Computed values

Task: estimate the GFN1-xTB (tight binding) result for nantokite (cuprous chloride) (-2% uniaxial strain along [001]).
Answer: min. optical phonon freq. at Γ (imag. as negative) 214.2 cm^-1

Q: What does TPSS give for GaSbTe<sub>3</sub> (R3m)?
A: The calculated bandgap energy is 0.00 eV.

Q: What does optB88-vdW give for Ru2Ir (Immm)?
A: The electronic DOS in a window of about ±0.2 eV centered on the Fermi energy is 1.013 states/eV per atom and the mean Fermi velocity ⟨v<sub>F</sub>⟩ is 5.781 10⁵ m/s.

Task: estimate the GGA-PBEsol result for In<sub>2</sub>AlN<sub>2</sub>As (Pm) (-1.6% biaxial strain in the (010) plane).
Answer: a 6.254 Å, b-axis lattice constant 3.591 Å, unit cell dimension c 8.886 Å, mass density 5.995 g/cm^3, ⟨d<sub>NN</sub>⟩ 2.115 Å and d<sub>min</sub>(N–first shell) 1.881 Å

Task: estimate the PBE+D3(BJ) result for MoReS<sub>4</sub> (Pm) (+0.5% uniaxial strain along [100]).
Answer: electronic DOS in a window of about ±0.2 eV centered on the Fermi energy 0.469 states/eV per atom, E<sub>strain</sub> 0.157 meV per atom and applied uniaxial stress (σ > 0 for tension) 0.718 GPa

Q: What does rigid-ion Morse (force field) give for GeSiO4 (Cmmm) (+1.5% uniaxial strain along [100])?
A: The mean atomic volume is 8.9 Å³/atom.

Task: estimate the PBE0 result for ordered Sn<sub>0.125</sub>Si<sub>0.875</sub> (Amm2).
Answer: calculated bandgap energy 1.52 eV

Q: What does PW91 give for LuBa<sub>2</sub>Cu<sub>3</sub>O<sub>6</sub> (P4/mmm) (+1.6% uniaxial strain along [001])?
A: The E<sub>strain</sub> is 1.185 meV per atom and the applied uniaxial stress (σ > 0 for tension) is 1.524 GPa.

Q: What does PET-MAD-S 1.6 (machine-learned potential) give for BaZrSb<sub>6</sub> (C2/m) (+1.2% biaxial strain in the (001) plane)?
A: The E<sub>strain</sub> is 1.530 meV per atom and the ⟨σ<sub>∥</sub>⟩ (tension positive) is 0.635 GPa.

Q: What does PBE+D3(BJ) give for Mg4AsI5 (I4/mmm)?
A: The mean atomic volume is 32.7 Å³/atom.

Q: What does r²SCAN give for LaAsP<sub>2</sub> (C2/m) (+1.5% biaxial strain in the (010) plane)?
A: The mean atomic volume is 21.9 Å³/atom.

Task: estimate the GGA-PBEsol result for dyscrasite (Ag<sub>3</sub>Sb) (Pmm2) (+0.5% biaxial strain in the (001) plane).
Answer: a 3.169 Å, b-axis lattice constant 4.707 Å, unit cell dimension c 5.072 Å, mass density 9.777 g/cm^3, ⟨d<sub>NN</sub>⟩ 2.904 Å and d<sub>min</sub>(Sb–first shell) 2.937 Å
Measurements on Ag3Sb (Pmm2) find a = 2.979, b = 4.813, c = 5.215 Å (diffraction, on the paper's own axes). Measurements on unstrained Ag3Sb (dyscrasite, Pmm2) find a density of 9.74 g/cm³.

Task: estimate the r²SCAN result for Hg2SeTe (R3m) (remark: without LO-TO splitting).
Answer: top zone-centre optical mode 158 cm^-1

Task: estimate the GW (G0W0@PBE) result for antifluorite rubidium selenide.
Answer: calculated E<sub>g</sub>^dir 3.757 eV

Q: What does r²SCAN give for Al<sub>3</sub>B<sub>3</sub>N<sub>5</sub>As (Amm2) (remark: doubtful)?
A: The electronic DOS in a window of about ±0.4 eV centered on the Fermi energy is 0.147 states/eV per atom.

Q: What does GGA-PBE give for CoNiCuSn (P2<sub>1</sub>/m) (+0.75% uniaxial strain along [001])?
A: The total magnetic moment per atom is 0.32 Bohr magnetons per atom.

Task: estimate the GGA-PBEsol result for NbMoN2 (P-3m1) (-2% biaxial strain in the (0001) plane).
Answer: mean atomic volume 9.8 Å³/atom

Q: What does GGA-PBEsol give for molybdenum phosphide (P6<sub>3</sub>/mmc)?
A: The electronic DOS in a window of about ±0.2 eV centered on the Fermi energy is 0.425 states/eV per atom.

Task: estimate the GGA-PBEsol result for an isolated sheet of TaWS<sub>2</sub>Se<sub>2</sub> (+1% biaxial strain in its plane).
Answer: calculated bandgap energy 0.00 eV

Task: estimate the GGA-PBE result for PdIr<sub>3</sub>Ge<sub>2</sub>Si<sub>2</sub> (Pm).
Answer: mean atomic volume 15.4 Å³/atom

Task: estimate the PET-OMat-S+D3(BJ) (machine-learned potential) result for InAlAsSb (P3m1) (+0.5% uniaxial strain along [11-20]) (remark: without LO-TO splitting).
Answer: top zone-centre optical mode 300 cm^-1

Q: What does GGA-PBEsol give for Hf<sub>2</sub>GeSiO<sub>8</sub> (I-4m2) (+4.5% shear strain between [110] and [001])?
A: The E<sub>strain</sub> is 6.783 meV per atom and the shearing stress (τ) is 4.299 GPa.

Task: estimate the AM05 result for wolframite-type magnesium tungsten oxide (+0.8% biaxial strain in the (100) plane) (remark: doubtful: the differences between the cells may be largely numerical noise or rounding).
Answer: conduction-band effective mass 2.24 m₀

Task: estimate the GGA-PBE result for Hf<sub>2</sub>SnO<sub>6</sub> (P-3m1) (remark: doubtful: it includes the strain energy of another functional's geometry).
Answer: enthalpy of formation -2.68 eV atom⁻¹

Q: What does GGA-PBE give for Al<sub>6</sub>NP<sub>3</sub>Sb<sub>2</sub> (P3m1)?
A: The mean atomic volume is 21.9 Å³/atom.

Q: What does HSE06@PBE give for silicon dioxide (C2/c) (+1.6% uniaxial strain along [001], other dimensions held)?
A: The calculated bandgap energy is 7.43 eV.
Measurements on unstrained SiO2 (amorphous, fused silica) find a band gap of 9.0 eV (298 K).

Q: What does GGA-PBE give for Hf<sub>10</sub>CrSb<sub>5</sub> (I422)?
A: The total magnetic moment per atom is 0.02 Bohr magnetons per atom.

Task: estimate the PBE0@PBE result for BaCdBiF (P4/nmm) (-1% uniaxial strain along [001]).
Answer: calculated bandgap energy 1.39 eV

Task: estimate the HSEsol result for TaNbTiVO<sub>8</sub> (Cm).
Answer: maximum local spin moment 1.421 μ_B

Task: estimate the LDA result for ScGe2SbTe5 (P3m1).
Answer: enthalpy of formation -0.41 eV atom⁻¹

Task: estimate the GGA-PBE result for epsilon-FeSi-type nickel monosilicide (remark: doubtful: it includes the strain energy of another functional's geometry).
Answer: enthalpy of formation -0.38 eV atom⁻¹
Experimentally, NiSi (Pnma) has a formation enthalpy of -20.6 kcal/mol (298 K).

Q: What does GGA-PBEsol give for FeMnNi (Fmm2)?
A: The electronic DOS in a window of about ±0.4 eV centered on the Fermi energy is 1.365 states/eV per atom and the maximum local spin moment is 2.043 μ_B.